Simulation summary

Calculations on GaLiSiO4 in Pna2_1 with DFT-r2SCAN (remark: signs depend on the cell's orientation) yield a linear electrooptic coefficient r33 (electronic only) of -0.15 pm/V, a linear electrooptic coefficient r23 (electronic only) of 0.16 pm/V, a linear electrooptic coefficient r13 (electronic only) of 0.09 pm/V, a linear electrooptic coefficient r42 (electronic only) of 0.16 pm/V and a linear electrooptic coefficient r51 (electronic only) of 0.09 pm/V.

Calculations on electrons in YAg(CO3)2 in C2/c with HSE06+SOC yield a Seebeck coefficient α for a doping density of 1e+18/cm³ at 300 K of -468 μV/K, a Seebeck coefficient α for a doping density of 1e+19/cm³ at 300 K of -273 μV/K, a Seebeck coefficient α for a doping density of 1e+20/cm³ at 300 K of -106 μV/K and a Seebeck coefficient α for a doping density of 1e+21/cm³ at 300 K of -27 μV/K.

With DFT-r2SCAN, we obtain for RuAg3O4 in P4_122 a volume of 13 Å³ per atom. Experiment gives RuAg3O4 (P4122) a volume of 13.28 Å³/atom (293 K, diffraction).

Calculations on PtMnSrO6 in P312 (at 600 K) with DFT-r2SCAN yield a κ_L along a in a single 100 nm grain of 3.1 W/m-K, a κ_L along b in a single 100 nm grain of 3.1 W/m-K and a c-axis κ_ph within one 100 nm crystallite of 1.4 W/m-K.

Calculations on Au2B2SeS3 in C2 with r2SCAN+SOC yield a ratio of electrical conductivity to relaxation time at 900 K without doping of 0.00028 ×10¹⁸ per Ω m s.

With r2SCAN+U, we obtain for CoTlF3 in Pm-3m an E above hull of 0.0 meV/atom, a mass density of 7.52 g/cc and an energy of formation including the spin-orbit interaction of -2.171 eV/atom.

With DFT-r2SCAN, we obtain for Mg5SrP4 in P-3m1 (at 300 K) a κ_L along a in a single 100 nm grain of 2.0 W/m-K, a κ_L along b in a single 100 nm grain of 2.0 W/m-K and a c-axis κ_ph within one 100 nm crystallite of 1.6 W/m-K.

With HSE06+SOC, we obtain for ordered CdTe0.8Se0.2 in P3m1 a ratio of electrical conductivity to relaxation time at 600 K without doping of 0.00034 ×10¹⁸ per Ω m s and a ratio of electrical conductivity to relaxation time at 900 K without doping of 0.010 ×10¹⁸ per Ω m s.

Calculations on α-GeTe in R3m with HSE06+SOC yield an intrinsic carrier concentration at 300 K of 1.2e+14 per cm³, an intrinsic carrier concentration at 600 K of 1.3e+17 per cm³ and an intrinsic carrier concentration at 900 K of 1.9e+18 per cm³.

Calculations on SnSrBa in Pnma with DFT-r2SCAN yield an electronic contribution to the dielectric constant of 15.8, a lattice contribution to the permittivity ε_latt of 11.0, a n of 3.98, a n_max − n_min of 0.092, an optical reflectivity at photon energies below E_g of 0.358 and an electronic polarizability volume of 24.5 Å³ per formula unit.

Calculations on BaP4Te2 in Pnma (at 600 K) with r2SCAN+rVV10 yield a median speed of heat-carrying phonons along the highest-κ direction of 2.2 km/s and a median lifetime of heat-carrying phonons along the direction of highest thermal conductivity of 2.8 ps.

Calculations on InRuNbMg in F-43m with DFT-r2SCAN yield an electronic contribution to the dielectric constant of 27.4, a lattice contribution to the permittivity ε_latt of 26.0, a n of 5.24, a n_max − n_min of 0.000, an optical reflectivity at photon energies below E_g of 0.462 and an electronic polarizability volume of 14.4 Å³ per formula unit.

Calculations on hole carriers in Ca4GeS5 in I4 with r2SCAN+SOC yield a largest ratio of power factor to scattering time at 300 K of 21 ×10¹⁰ W/(m K² s), a largest ratio of power factor to scattering time at 600 K of 29 ×10¹⁰ W/(m K² s) and a largest ratio of power factor to scattering time at 900 K of 31 ×10¹⁰ W/(m K² s).

With DFT-r2SCAN, we obtain for niobium dioxyfluoride in Cc (at 300 K) a heat-carrier mean free path (median) of 4.2 nm, a median group velocity of heat-carrying phonons of 3.0 km/s and a median relaxation time τ of the heat carriers of 1.3 ps.

With DFT-r2SCAN, we obtain for pyrochlore Ru2Lu2O7 (at 300 K) a phonon thermal conductivity of 3.6 W/m-K, a κ_L (isotopically pure) of 3.6 W/m-K, a lattice thermal conductivity at a grain size of 100 nm of 2.4 W/m-K, a lattice thermal diffusivity of 1.3 mm²/s, a ρc_v of 2.78 MJ/(m³ K) and a heat-capacity-weighted mean anharmonic linewidth relative to frequency (%) of 3.9.

With DFT-r2SCAN, we obtain for GaPtU in P-62m an average on-site force constant of U of 130 N/m, an average on-site force constant of Pt of 109 N/m and an average on-site force constant of Ga of 97 N/m.